Simulation summary

1. Li2TaNbO6 [R-3]: PBE frequency of the lowest Γ-point optical mode (negative values denote imaginary frequencies) -124.1 cm^-1
2. InBSb2 [P3m1]: PBEsol frequency of the lowest Γ-point optical mode (negative values denote imaginary frequencies) 25.66 cm^-1
3. trigonal Ge5Si3 [No. 156]: GFN1-xTB (tight binding) frequency of the lowest Γ-point optical mode (negative values denote imaginary frequencies) 47.54 cm^-1
4. cubic Au3Ga [No. 221]: PET-OMat-S (machine-learned potential) frequency of the lowest Γ-point optical mode (negative values denote imaginary frequencies) 19.29 cm^-1
5. trigonal KTlI2 [No. 164]: PBE frequency of the lowest Γ-point optical mode (negative values denote imaginary frequencies) 30.06 cm^-1, direction-averaged optical dielectric constant 3.807, orientationally averaged refractive index in the long-wavelength limit 1.951
6. trigonal MgSnN2 [No. 156]: vdW-DF-C09 frequency of the lowest Γ-point optical mode (negative values denote imaginary frequencies) 118.5 cm^-1
7. L10 AuCu [P4/mmm], +2% biaxial strain in the (001) plane, other dimensions held: PBE frequency of the lowest Γ-point optical mode (negative values denote imaginary frequencies) 131.6 cm^-1
8. TaMo3 [Pm-3m]: MACE-MPA-0 (machine-learned potential) frequency of the lowest Γ-point optical mode (negative values denote imaginary frequencies) 46.45 cm^-1
9. beta-Si3N4 [P63/m], -2.4% biaxial strain in the (0001) plane, other dimensions held: r2SCAN frequency of the lowest Γ-point optical mode (negative values denote imaginary frequencies) 167.4 cm^-1, direction-averaged optical dielectric constant 3.960 [experimental value: unstrained Si3N4 (P63/m): electronic permittivity 4]
10. epsilon-ZrH2: PBE frequency of the lowest Γ-point optical mode (negative values denote imaginary frequencies) 1015 cm^-1
11. PbCdSSe [R3m]: PBE frequency of the lowest Γ-point optical mode (negative values denote imaginary frequencies) 59.43 cm^-1
12. orthorhombic TiMo [No. 65]: PBE frequency of the lowest Γ-point optical mode (negative values denote imaginary frequencies) 164.3 cm^-1
13. Ni3Ru2Al3 [Pmm2]: PET-OMat-S (machine-learned potential) frequency of the lowest Γ-point optical mode (negative values denote imaginary frequencies) 127.8 cm^-1
14. tetragonal WSnO4 [No. 123]: MACE-MPA-0 (machine-learned potential) frequency of the lowest Γ-point optical mode (negative values denote imaginary frequencies) -112.1 cm^-1
15. monoclinic TaNbN2 [No. 5]: PET-MAD-S 1.6 (machine-learned potential) frequency of the lowest Γ-point optical mode (negative values denote imaginary frequencies) 155.1 cm^-1
16. Bi4Se3Te3, sheet: PET-OMat-S+D3(BJ) (machine-learned potential) frequency of the lowest Γ-point optical mode (negative values denote imaginary frequencies) 28.87 cm^-1
17. InN, +0.75% uniaxial strain along [1-100]: r2SCAN frequency of the lowest Γ-point optical mode (negative values denote imaginary frequencies) 86.90 cm^-1
18. PdSi [Pmmn], on the lattice of NiSi: PET-OMat-S (machine-learned potential) frequency of the lowest Γ-point optical mode (negative values denote imaginary frequencies) 194.4 cm^-1
19. tetragonal KLaHf2O6 [No. 121]: r²SCAN+D3(BJ) frequency of the lowest Γ-point optical mode (negative values denote imaginary frequencies) -82.36 cm^-1
20. tetragonal Ba3ZrRu2O9 [No. 123]: MACE-MPA-0 (machine-learned potential) frequency of the lowest Γ-point optical mode (negative values denote imaginary frequencies) 73.00 cm^-1
21. Pt2GeSi [P21/m]: SevenNet-0 (machine-learned potential) frequency of the lowest Γ-point optical mode (negative values denote imaginary frequencies) -28.30 cm^-1
22. HgZn4As3 [P4/mmm]: optB88-vdW frequency of the lowest Γ-point optical mode (negative values denote imaginary frequencies) 34.16 cm^-1
23. tetragonal ZrO2: r2SCAN frequency of the lowest Γ-point optical mode (negative values denote imaginary frequencies) 101.1 cm^-1, direction-averaged optical dielectric constant 5.073, orientationally averaged refractive index in the long-wavelength limit 2.252, birefringence Δn (ne − no) -0.132 [experimental value: electronic permittivity 4.9 (tetragonal, average over directions); ZrO2 (baddeleyite, P21/c): size of the birefringence 0.07 (single crystal, at 589 nm); ZrO2 (tetragonal, P42/nmc): refractive index 2.05 (film, visible region, approximate)]
24. rhombohedral CaCNSb [No. 160]: PBEsol frequency of the lowest Γ-point optical mode (negative values denote imaginary frequencies) 66.80 cm^-1
25. Pt2Rh [P-3m1]: PBE frequency of the lowest Γ-point optical mode (negative values denote imaginary frequencies) 73.85 cm^-1
26. hexagonal BiTeCl [No. 186], +1.5% uniaxial strain along [0001], other dimensions held: rVV10 frequency of the lowest Γ-point optical mode (negative values denote imaginary frequencies) 18.96 cm^-1
27. hexagonal La4P2Se3 [No. 187]: MACE-MPA-0 (machine-learned potential) frequency of the lowest Γ-point optical mode (negative values denote imaginary frequencies) -71.06 cm^-1
28. CaF2-type CoSi2: rSCAN frequency of the lowest Γ-point optical mode (negative values denote imaginary frequencies) 337.9 cm^-1
29. trigonal Mg4GeSnO8 [No. 156]: MACE-MPA-0 (machine-learned potential) frequency of the lowest Γ-point optical mode (negative values denote imaginary frequencies) 80.66 cm^-1
30. cubic Mg3Y2As4 [No. 215], +1.5% biaxial strain in the (001) plane: PBE frequency of the lowest Γ-point optical mode (negative values denote imaginary frequencies) 72.44 cm^-1, direction-averaged optical dielectric constant 8.188, orientationally averaged refractive index in the long-wavelength limit 2.861
31. Ga2Al2P3As [Amm2], +3.6% shear strain between [001] and [010]: PBEsol frequency of the lowest Γ-point optical mode (negative values denote imaginary frequencies) 65.96 cm^-1
32. MgZnO2 [P4/mmm], -1.5% biaxial strain in the (100) plane: PBE frequency of the lowest Γ-point optical mode (negative values denote imaginary frequencies) 178.1 cm^-1, direction-averaged optical dielectric constant 4.250